First-principles data

* rhombohedral In4Al3PAs6 (R3m): LDA calculated widest gap near the Fermi level 0.261 eV, calculated gap between filled and empty levels 0.261 eV
* triclinic Rb4In2S5 (P-1): r2SCAN+rVV10 calculated widest gap near the Fermi level 2.588 eV, calculated gap between filled and empty levels 2.588 eV
* monoclinic La2SiO5 (P21/c): DD-RSH-CAM calculated widest gap near the Fermi level 7.750 eV, calculated gap between filled and empty levels 7.750 eV [measured: optical gap 4.94 eV (undoped, indirect Tauc plot, diffuse reflectance)]
* Cd2SSe (Pmm2), Cl substituting for S (site 2 of 2), 1 in 6: GGA-PBEsol calculated widest gap near the Fermi level 0.375 eV, calculated gap between filled and empty levels 0.000 eV
* stannite Cu2ZnGeS4 (I-42m): DD-PBE0 calculated widest gap near the Fermi level 1.357 eV, calculated gap between filled and empty levels 1.357 eV [measured: band gap 2.25 eV (stannite, 300 K, direct)]
* hexagonal RbTe (P-62m), neutral interstitial H atom, 36 atoms/cell: GGA-PBEsol (remark: doubtful) calculated widest gap near the Fermi level 0.402 eV
* Ga3Al3As4Sb2 (Pmm2), neutral Ga-on-Sb antisite (site 2 of 2), 24-atom cell: HSE12 calculated widest gap near the Fermi level 0.376 eV, calculated gap between filled and empty levels 0.000 eV, net spin moment of the cell 0.000 μB, largest spin moment on one atom 0.000 μB
* pyrochlore Ca2Nb2O7: evGW0@r2SCAN calculated widest gap near the Fermi level 3.491 eV, calculated gap between filled and empty levels 3.491 eV [measured: Ca2Nb2O7 (phase not stated): band gap 4.3 eV (powder)]
* trigonal RbLiSnF6 (P312): HSE calculated widest gap near the Fermi level 8.009 eV, calculated gap between filled and empty levels 8.009 eV
* tetragonal Ca2PdH4 (I4/mmm), Ag-on-Pd substitution, site fraction 1/5: HSE calculated widest gap near the Fermi level 0.773 eV, calculated gap between filled and empty levels 0.000 eV
* rhombohedral Cu3NbS3Se (R3m): DD-PBE0 calculated widest gap near the Fermi level 2.579 eV, calculated gap between filled and empty levels 2.579 eV
* monoclinic CuSnSbSe3 (P21/m), neutral Sb vacancy, 24 atoms/cell: HSE calculated widest gap near the Fermi level 0.229 eV, calculated gap between filled and empty levels 0.000 eV
* ferroelectric LiTaO3, Be-on-Li substitution, site fraction 1/8: DD-r2SCANH (remark: doubtful: the k-mesh, or the interpolation on it, may be too coarse) calculated widest gap near the Fermi level 4.865 eV, net spin moment of the cell 1 μB, largest spin moment on one atom 0.161 μB [measured: undoped LiTaO3 (R3c): band gap 4.7 eV]
* rhombohedral CsRbSn2O3 (R-3m), S-on-O substitution, site fraction 1/12: HSE calculated widest gap near the Fermi level 1.664 eV, calculated gap between filled and empty levels 1.664 eV
* orthorhombic RbKZnGe (Amm2), neutral K self-interstitial, 32 atoms/cell: HSE calculated widest gap near the Fermi level 0.546 eV, largest spin moment on one atom 0.026 μB
* orthorhombic Na3POS3 (Cmc21): GW (G₀W₀@r2SCAN) calculated widest gap near the Fermi level 5.164 eV, calculated gap between filled and empty levels 5.164 eV
* rock-salt ScN (Fm-3m), Li substituting for Sc, 1 in 16: GGA-PBEsol calculated widest gap near the Fermi level 0.229 eV, calculated gap between filled and empty levels 0.000 eV [measured: undoped ScN (Fm-3m): band gap 0.9 eV]
* triclinic Pb4Hf2Ti2SeO11 (P1), pair in the middle configuration: HSE calculated widest gap near the Fermi level 3.119 eV, calculated gap between filled and empty levels 3.119 eV, interaction energy of the pair (negative for attraction) -1.008 eV
* orthorhombic MgB2C2 (Pnnm), neutral B vacancy, 60 atoms/cell: HSE calculated widest gap near the Fermi level 0.833 eV, calculated gap between filled and empty levels 0.833 eV, net spin moment of the cell 1 μB, largest spin moment on one atom 0.251 μB
* BiSBr (P21/m), neutral Bi vacancy, 24-atom cell: RS-DDH (remark: doubtful) calculated widest gap near the Fermi level 1.068 eV [measured: undoped BiSBr (Pnma): band gap 1.95 eV (experimental value quoted from Springer Materials)]
* GdAlO3 perovskite (Pnma), Zn substituting for Al, 1 in 8: HSE calculated widest gap near the Fermi level 5.814 eV, calculated gap between filled and empty levels 0.796 eV, net spin moment of the cell 57 μB, largest spin moment on one atom 6.940 μB [measured: undoped GdAlO3 (Pnma): optical gap 7.08 eV (host exciton energy)]
* triclinic Li3Tl12SF14 (P1): r²SCAN calculated widest gap near the Fermi level 1.857 eV, calculated gap between filled and empty levels 0.293 eV
* tetragonal ordered Ge0.6Si0.4 (I-4m2): GGA-PBEsol calculated widest gap near the Fermi level 0.371 eV, calculated gap between filled and empty levels 0.371 eV [measured: Ge0.6Si0.4 (alloy, amorphous): optical gap 1.53 eV (film, hydrogenated (about 10 at.% H), E04 gap (absorption 10^4 cm-1), photothermal deflection spectroscopy)]
* monoclinic Mg2Zn4Se3Te3 (Cm), Bi-on-Te substitution (next to 4 Zn), site fraction 1/9: HSE calculated widest gap near the Fermi level 1.300 eV, calculated gap between filled and empty levels 0.000 eV